Ge1 Si5 in #13 (under biaxial strain of +1% in the (001) plane) was studied in HSE, where its calculated lowest direct bandgap equals 0.948 eV, its hole effective mass (harmonic mean over directions) equals 0.205 m0, its strain-induced change in total energy equals 2.237 meV per atom and its mean in-plane normal stress in the tension-positive convention equals 1.730 GPa.

Within BEEF-vdW, Pb3 S4 Zn1 in #166 is found to have a calculated lowest direct bandgap of 0.639 eV.

Cu3VSe4 in Pmn21 was studied in HSE12s, where its calculated lowest direct bandgap equals 1.075 eV.

ordered GaP0.25As0.75 in #38 was studied in GGA-PBEsol, where its calculated lowest direct bandgap equals 0.698 eV. Measurements on GaP0.25As0.75 (alloy, F-43m) find a band gap of 1.72 eV (film, photoluminescence).

Within PBE0-1/3, chromium disilicide in #70 (+2.25% shear deformation between [010] and [100]) is found to have a calculated lowest direct bandgap of 2.205 eV and a median optical excitation energy of 5.294 eV. When unstrained CrSi2 (P6222) is measured, the smallest direct gap is 0.67 eV (optical absorption).

ordered Cd0.375Hg0.25Zn0.375S in #156 was studied in HSE, where its calculated lowest direct bandgap equals 1.608 eV.

Within AM05, vacancy-ordered double perovskite cesium hexabromotellurate in #225 (ε_[001] = -0.75%, uniaxial) is found to have a calculated lowest direct bandgap of 2.387 eV.

Ti2PtNiSi2 in R3m was studied in r²SCAN, where its calculated lowest direct bandgap equals 1.386 eV.

Within r²SCAN, Ca1 Ge3 Te4 in #6 is found to have a calculated lowest direct bandgap of 0.686 eV.

H1 K1 P1 in #1 (ε_[100] = -1.5%, uniaxial) was studied in HSE, where its calculated lowest direct bandgap equals 2.799 eV.

Mg2CdZnTe4 in I-42m (+2% biaxial strain in the (001) plane, other dimensions held) was studied in HSE, where its calculated lowest direct bandgap equals 2.250 eV, its strain-induced change in total energy equals 6.502 meV per atom and its mean in-plane normal stress in the tension-positive convention equals 1.605 GPa.

Within HSE, spinel zinc gallate (ε_[001] = -0.8%, uniaxial) is found to have a calculated lowest direct bandgap of 4.561 eV, a strain-induced change in total energy of 0.346 meV per atom and a uniaxial stress (tension positive) of -1.234 GPa.

Within r²SCAN, InAl7As7P in Cm (at 4 GPa) is found to have a calculated lowest direct bandgap of 1.692 eV.

K1 Na1 P1 Rb1 in #186 was studied in HSE, where its calculated lowest direct bandgap equals 0.883 eV and its hole effective mass (harmonic mean over directions) equals 0.984 m0.

SnClI in Pnma was studied in r²SCAN+rVV10, where its calculated lowest direct bandgap equals 2.736 eV.

Cd2 Pb3 S3 Te2 in #160 (+3% strain along the [1-100] axis, no transverse cell relaxation) was studied in HSE, where its calculated lowest direct bandgap equals 1.501 eV, its strain-induced change in total energy equals 2.650 meV per atom and its uniaxial stress (tension positive) equals 1.075 GPa.

xenon in #229 was studied in HSE06+D3, where its calculated lowest direct bandgap equals 7.379 eV and its ΔE vs. FCC equals 4.68 meV per atom. Measurements on Xe (solid, Fm-3m) find a band gap of 9.3 eV (55 K).

F6 Ge1 Zr1 in #67 was studied in HSE, where its calculated lowest direct bandgap equals 6.014 eV and its median optical excitation energy equals 10.79 eV.

C26H34N4 in #2 (under an applied pressure of 1 GPa) was studied in HSE06+D3, where its calculated lowest direct bandgap equals 2.370 eV and its hole effective mass (harmonic mean over directions) equals 1.484 m0.

wolframite-type indium tantalate (ε_[100] = -1%, uniaxial) was studied in GGA-PBEsol, where its calculated lowest direct bandgap equals 3.819 eV.

K1 N2 Nb1 in #227 was studied in DD-r²SCANH, where its calculated lowest direct bandgap equals 2.782 eV.

As1 F6 N1 S2 in #12 was studied in HSE06+D3, where its calculated lowest direct bandgap equals 3.553 eV.

K3TeO3F3 in R3 was studied in mTASK, where its calculated lowest direct bandgap equals 5.117 eV.

Within HSE, ordered Cs0.5Na0.5BiTi2O6 in #38 (under biaxial strain of -1.5% in the (001) plane) is found to have a calculated lowest direct bandgap of 4.143 eV, a strain-induced change in total energy of 3.994 meV per atom and a mean in-plane normal stress in the tension-positive convention of -2.894 GPa.